{"compound": "monoclinic YSc4AlN6", "space_group": "Cm", "method": "r2SCAN", "average of the 6 shortest interatomic distances from the Al site [angstrom]": 2.195}
{"compound": "monoclinic Ag4PdCuSn2", "space_group": "Pm", "system": "(001) in-plane biaxial strain of +1.5%", "method": "PBEsol", "maximum first-shell Sn–neighbour separation r_max [angstrom]": 3.032, "ε⊥ (normal to the (001) plane) [%]": -1.597}
{"compound": "tetragonal Sc3Y2N5", "space_group": "I4/mmm", "method": "PET-OMAD-S (machine-learned potential)", "atomic volume [Å³/atom]": 12.5}
{"compound": "Bi3SbS3Te3", "system": "sheet", "method": "PBE", "remark": "doubtful", "valence band maximum below the vacuum level [eV]": 5.67}
{"compound": "beta-GaSe", "space_group": "P63/mmc", "system": "+2.4% equibiaxial strain in (0001), other strain components zero", "method": "CHGNet 0.3.0+D3(BJ) (machine-learned potential)", "elastic strain energy [meV per atom]": 7.988, "average in-plane stress (tensile positive) [GPa]": 1.894}
{"compound": "orthorhombic BaI2", "space_group": "Pnma", "method": "PET-MAD-S 1.6+D3(BJ) (machine-learned potential)", "atomic volume [Å³/atom]": 41.7, "experiment": "volume 42.18 Å³/atom (diffraction)"}
{"compound": "wurtzite MgTe", "system": "+2.4% equibiaxial strain in (0001), other strain components zero", "method": "PBEsol", "elastic strain energy [meV per atom]": 9.437, "average in-plane stress (tensile positive) [GPa]": 1.819}
{"compound": "cubic PbHfO3", "method": "HSEsol", "calculated smallest direct gap [eV]": 3.449, "experiment": "PbHfO3 (perovskite, Pbam): band gap 3.4 eV (optical measurement)"}